Computed values

| compound | symmetry | case | functional | remark | result | observed |
|---|---|---|---|---|---|---|
| FeCo2Ga | Fm-3m | Ru substituting for Fe, 1 in 8 | DFT-PBEsol | - | density of states within about 0.4 eV of the Fermi level 0.532 states/eV per atom; spin polarisation near the Fermi level -15.11 %; net spin moment of the cell 39.56 μB; largest spin moment on one atom 2.771 μB | - |
| yttrium manganese silicide (Y2MnSi2) | C2/m, #12 | point defect Si_Mn^0, 30-atom simulation cell | DFT-PBEsol | - | density of states within about 0.4 eV of the Fermi level 0.686 states/eV per atom; spin polarisation near the Fermi level -5.99 %; net spin moment of the cell 3.295 μB; largest spin moment on one atom 2.494 μB | - |
| InGa3P2Sb2 | C2 | - | DFT-PBEsol | - | hole mass (harmonic mean over directions) 0.087 m_e; shear modulus (Hill average) 35.90 GPa; Young's modulus (Hill average) 90.42 GPa; Poisson's ratio (Hill average) 0.259; Vickers hardness (empirical estimate) 5.422 GPa; longitudinal speed of sound in a polycrystal 4.616 km/s | - |
| manganese platinum palladium arsenide (MnPt4PdAs) | P4/mmm, #123 | point defect Pd_i^0, 28-atom supercell, elemental reference states | r²SCAN+rVV10 | - | formation energy 1.67 eV | - |
| strontium zinc arsenide (SrZn2As2) | - | (100)-oriented film, film thickness ~8 Å, plane indexed on the ordered lattice, P replacing the outermost As atoms | SG4 | - | ionization potential 3.46 eV | - |
| hafnium zirconium oxide (HfZr3O) | R-3m, #166 | point defect F_O, on 1 of 7 sublattice sites | r²SCAN+D3(BJ) | - | substitution energy 2.05 eV | - |
| Hf3Sn2Se5Te5 | P1 | neutral Te interstitial, 30-atom cell | rev-vdW-DF2 | - | density of states within about 0.4 eV of the Fermi level 0.302 states/eV per atom | - |
| NiCu8 intermetallic | I4/mmm, #139 | (001)-oriented surface, 3.6 Å thick film | DFT-r2SCAN | - | mean distance to the nearest neighbour 2.432 Å; distance between the film's outermost nuclei 1.747 Å; shortest distance between two atoms 2.408 Å | - |
| gadolinium iron carbide (GdFeC2) | Amm2, #38 | - | DFT-PBEsol | doubtful | density of states within about 0.2 eV of the Fermi level 0.517 states/eV per atom; mean Fermi velocity 1.891 10⁵ m/s; spin polarisation near the Fermi level 21.73 %; largest spin moment on one atom 6.895 μB | - |
| ordered In0.8Al0.2N | I-4m2, #119 | - | DFT-r2SCAN | - | hole mass (harmonic mean over directions) 0.152 m_e | - |
| scandium indium aluminum nitride (Sc5In2AlN8) | C222, #21 | point defect Al_In^0, 48-atom simulation cell | PBEsol0 | - | calculated widest gap near the Fermi level 2.785 eV; calculated gap between filled and empty levels 2.785 eV | - |
| titanium niobium gallium antimonide (Ti7Nb3Ga3Sb3) | P-62m, #189 | point defect Ga_Sb^0, 32-atom simulation cell | DFT-r2SCAN | - | mean outward shift of the defect site's first shell of neighbours -0.095 Å; largest shift of a host atom 0.174 Å | - |
| UFe4Al8 | C2/m | - | PBEsol+SOC | - | density of states within about 0.4 eV of the Fermi level 0.927 states/eV per atom; largest spin moment on one atom 1.306 μB; largest orbital moment on one atom, in size 1.232 μB | UFe4Al8 (I4/mmm): ordered moment 1.08 μB (single crystal, for Fe, 4.2 K, single-crystal neutron diffraction) |
| Zr2Zn2GaAl intermetallic | - | (11-20)-oriented film, ≈8 Å thick, Al → In substitution at the outermost Al sites | DFT-PBEsol | - | mean distance to the nearest neighbour 2.634 Å; height between the outermost atoms 7.192 Å; distance from a replaced site to the nearest atom of the rest of the film 2.670 Å | - |
| zinc gallium telluride (ZnGa2Te4) | I-42m, #121 | - | DFT-HSE06 | - | calculated band gap 1.13 eV | ZnGa2Te4 (defect chalcopyrite, I-4): band gap 1.35 eV (298 K, structure assignment uncertain) |
| NbMnFeAl intermetallic | F-43m, #216 | (110)-oriented surface, 4.2 Å thick film | HISS | doubtful | work function 4.46 eV | - |
| Ag2BiSbSe4(110) slab | Imma, #74 | 8.6 Å thick film | HSE12s | - | ionization potential 4.77 eV | - |
| CuAu5Sn4 intermetallic | I4, #79 | (110)-oriented surface, 11.8 Å thick film | BLYP | - | calculated band gap 0.00 eV | - |
| rhombohedral BiFeO3 | - | - | rSCAN | - | largest spin moment on one atom 3.949 μB | ordered moment 3.9 μB (for Fe, give or take 0.2, including the spin that spreads onto neighbouring oxygen, at 5 K, by inelastic neutron scattering, on a single crystal) |
| LaCN2F | P21/m | (110) surface, 6.3 Å film | DFT-HSE06 | doubtful: the cells may differ in a second way, such as a distortion that only some of them made, so their differences needn't come from the stated change | calculated band gap 4.84 eV | - |
| CsAuI4O12 | C2, #5 | point defect V_I^0 (site 2 of 2), 36-atom supercell, elemental reference states | TM | doubtful: it includes the strain energy of another functional's geometry | formation energy 3.43 eV | - |
| SrZnB2O5 | C2, #5 | point defect V_B^0, 27-atom simulation cell | PBEsol+SOC | - | net spin moment of the cell 1 μB; largest spin moment on one atom 0.440 μB; largest orbital moment on one atom, in size 0.001 μB | - |
| PdGa3 | Cmcm | (100) surface, 5.1 Å film | DFT-r2SCAN | - | work function 4.30 eV | - |
| IrP2 | P21/c | (010) surface, 11.6 Å film | DFT-r2SCAN | - | mean distance to the nearest neighbour 2.239 Å; distance between the film's outermost nuclei 10.23 Å; shortest distance between two atoms 2.191 Å | - |